| formula | space group | system | method | remark | V/N [Å3/atom] | measured |
|---|---|---|---|---|---|---|
| AlB2-type TaB2 | - | - | r²SCAN | - | 9.1 | volume = 8.81 Å³/atom (diffraction) |
| CrTiCN | Cm | +1.2% uniaxial deformation along [010] | LAK | - | 9.8 | - |
| TiNb4VN6 | Pmm2 | pressure: 4 GPa | GGA-PBEsol | - | 9.9 | - |
| sillimanite (Al2SiO5) | - | ε_biax = +3% in the (100) plane | rigid-ion Morse (force field) | - | 10.3 | unstrained Al2SiO5 (Pnma): volume = 10.35 Å³/atom (diffraction) |
| Li2TaNbO6 | C2 | +1% uniaxial strain along [010] | GGA-PBE | - | 12.6 | - |
| Sr2HfTiO6 | Amm2 | -1.5% biaxial strain in the (001) plane | GGA-PBEsol | - | 12.8 | - |
| ordered HgSe0.75S0.25 | P-43m | - | r²SCAN | doubtful | 28.8 | - |
| CaNiGeH | P4/nmm | - | PET-OMat-S (machine-learned potential) | - | 15.4 | volume = 15.56 Å³/atom (diffraction) |
| ordered Ga1.5Al0.5O3 | Cm | ε_biax = -0.8% in the (100) plane | GFN1-xTB (tight binding) | - | 11.0 | - |
| ordered Sn1.5Ge0.5C | P63mc | - | PET-OMat-S (machine-learned potential) | - | 20.3 | - |
| ordered W0.25Mo0.75Te2 | Pmm2 | - | r2SCAN+rVV10 | - | 25.8 | - |
| In4Ga3PAs6 | R3m | -1% uniaxial deformation along [0001] | PET-OMat-S (machine-learned potential) | - | 26.6 | - |
| AgInSe2 | P4/nmm | ε_biax = -3% in the (001) plane | PET-OMAD-S (machine-learned potential) | - | 21.8 | unstrained AgInSe2 (I-42d): volume = 27.27 Å³/atom (diffraction) |
| KCoF3 | P4/mmm | - | GGA-PBE | - | 13.8 | KCoF3 (Pm-3m): volume = 13.49 Å³/atom (diffraction) |
| famatinite-type Cu3AsSe4 | - | - | GGA-PBE | - | 22.2 | - |
| SrRuO3 | I4/mcm | - | GGA-PBEsol | - | 11.9 | SrRuO3 (Pnma): volume = 12.08 Å³/atom (diffraction) |
| SrCuHfO4 | I4mm | - | MACE-MPA-0 (machine-learned potential) | - | 12.7 | - |
| HfWO5 | Pm | - | GGA-PBE | - | 14.0 | - |
| Hg5Se2Te3 | R3m | +3% biaxial strain in the (001) plane | GGA-PBE | - | 35.6 | - |
| Zn3Cd3STe5 | Pmmm | - | GGA-PBE | - | 25.3 | - |
| TiNbCAl | R3m | - | GGA-PBEsol | - | 14.0 | - |
| KNiP3O9 | R3 | ε_biax = -1.5% in the (11-20) plane | CHGNet 0.3.0 (machine-learned potential) | - | 14.9 | unstrained KNiP3O9 (R3): volume = 14.58 Å³/atom (diffraction) |
| Pd2Ni2SiGe3 | Pm | +2% biaxial strain in the (001) plane | GGA-PBEsol | - | 14.4 | - |
| MgGa2H8 | P-3m1 | - | rev-vdW-DF2 | - | 12.5 | - |